First-principles data

compound, space group, case, method, remark, result, experiment
TbCoGa5, P4/mmm, -, "r2SCAN, with independent particles", -, film k at 365 nm 3.64; refractive index n of the film at 365 nm 2.40, -
orthorhombic antimony selenide, "Pnma, No. 62", -, r2SCAN+rVV10, -, volume 27.8 Å^3/atom, volume = 26.92 Å³/atom (diffraction)
pilsenite (Bi4Te3), -, -, optB86b-vdW, -, crystal density 8.36 g/cm³; energy relative to the most stable decomposition products -10 meV/atom; DOS at E_F 0.02 per eV per atom, density = 8.45 g/cm³ (pilsenite)
Tb3Cu4Sn2Ge2, "Immm, No. 71", -, DFT (r2SCAN), -, heat of formation -0.66 eV atom⁻¹, -
β-lithium phosphate, -, -, DFT (r2SCAN), -, G 46 GPa; Young's modulus 115 GPa, -
Gd2In5, "Cmmm, No. 65", -, "r2SCAN, with independent particles", -, film k at 193 nm 2.15; refractive index n of the film at 193 nm 0.80; thickness giving an optical density (OD) of 3 at a wavelength of 193 nm 53 nm, -
Ba5Nb4O15, P-3m1, -, DFT (r2SCAN), -, "lattice thermal conductivity along the a axis at 300 K from the Boltzmann transport equation with r2SCAN 2.92 W/mK; BTE-calculated b-direction phonon thermal conductivity κ_ph at 300 K in r2SCAN 2.92 W/mK; lattice thermal conductivity along the c axis at 300 K (BTE, r2SCAN) 2.04 W/mK; Λ at κ_cum/κ_L = 0.5 (r2SCAN phonon BTE, 300 K) 22.7 nm; r2SCAN-BTE orientationally averaged lattice thermal conductivity at 300 K in the isotopically pure limit 2.63 W/mK; 4ph scattering rate Γ_4ph normalised by the total rate for heat-carrying modes at 300 K (BTE with r2SCAN force constants) 8.9 %", -
Tl2Sn2S5, C2/c, "wavelength: 355, thickness: 2000, diameter: 80, bias: 5, gap: HSE06, bands: semilocal, electron mobility: 20, hole mobility: 1.5, permittivity: 10, shift: 1.25", "a photodiode's simulation (drift-diffusion from r2SCAN+rVV10 and HSE06, with an input set by hand)", with an input set by hand, photodiode f_3dB 0.20 GHz; quantum efficiency at a wavelength of 355 nm 39 %; bandwidth-efficiency product 0.08 GHz; saturation photocurrent per unit area 55.1 A/cm², -
ZnInGaTe4, I-4, -, r2SCAN+rVV10, -, "lattice thermal conductivity along the a axis at 300 K from the Boltzmann transport equation with r2SCAN 4.67 W/mK; BTE-calculated b-direction phonon thermal conductivity κ_ph at 300 K in r2SCAN 4.67 W/mK; lattice thermal conductivity along the c axis at 300 K (BTE, r2SCAN) 3.69 W/mK; Λ at κ_cum/κ_L = 0.5 (r2SCAN phonon BTE, 300 K) 72.8 nm; r2SCAN-BTE orientationally averaged lattice thermal conductivity at 300 K in the isotopically pure limit 4.42 W/mK; 4ph scattering rate Γ_4ph normalised by the total rate for heat-carrying modes at 300 K (BTE with r2SCAN force constants) 8.8 %", -
Ta2Te2Se, P21/m, -, DFT (r2SCAN), -, crystal density 9.91 g/cm³; energy relative to the most stable decomposition products 58 meV/atom; atomization energy per atom 5.12 eV atom⁻¹; DOS at E_F 0.42 per eV per atom, -
LaEuAlO4, I4mm, -, DFT (r2SCAN), -, volume 12.5 Å^3/atom, -
monoclinic gallium oxide, -, -, "r2SCAN, quasi-harmonic to first order", -, r²SCAN orientation-averaged coefficient of linear thermal expansion at 300 K 5.3 ppm/°C; average linear thermal expansion coefficient from 300 to 1000 K calculated with r2SCAN 6.8 ppm/°C; r2SCAN Grüneisen parameter γ at 300 K 0.98; (∂P/∂T)_V at 300 K (r2SCAN) 2.82 MPa/K; r2SCAN a-axis CTE at 300 K 4.0 ppm/°C; coefficient of thermal expansion α_b in the b direction at 300 K calculated with r2SCAN 6.2 ppm/°C, "linear thermal expansion coefficient = 3.65 10⁻⁶/K (295 K, powder X-ray diffraction)"
Hf2FeSi2, "C2/m, No. 12", gap: HSE06, an index that was given by hand, with an index that was given by hand, mask's best-focus shift between two pitches 14.1 nm; thickness giving an optical density (OD) of 3 at a wavelength of 193 nm 54 nm; contrast for dense lines and spaces on the mask 92.6 %; refractive index n of the film at 193 nm 0.95; film k at 193 nm 2.10, -
LiZn2F5, "C2/c, No. 15", temperature: 300, DFT (r2SCAN), -, "lattice thermal conductivity along the most conductive direction at 300 K (BTE, r2SCAN) 1.94 W/mK; r2SCAN-BTE orientationally averaged lattice thermal conductivity at 300 K in the isotopically pure limit 1.66 W/mK; 4ph scattering rate Γ_4ph normalised by the total rate for heat-carrying modes at 300 K (BTE with r2SCAN force constants) 17.6 %; Λ at κ_cum/κ_L = 0.5 (r2SCAN phonon BTE, 300 K) 7.6 nm; lattice thermal conductivity along the a axis at 300 K from the Boltzmann transport equation with r2SCAN 1.66 W/mK; BTE-calculated b-direction phonon thermal conductivity κ_ph at 300 K in r2SCAN 1.51 W/mK", -
Cu3TiTe4, P-43m, -, DFT (PBEsol), -, G 15 GPa; Young's modulus 39 GPa, -
LaMgNi2Ge2, "P-3m1, No. 164", -, isotropic Eliashberg theory in r2SCAN, -, isotropic Eliashberg T_c (r2SCAN) 6.7 K, -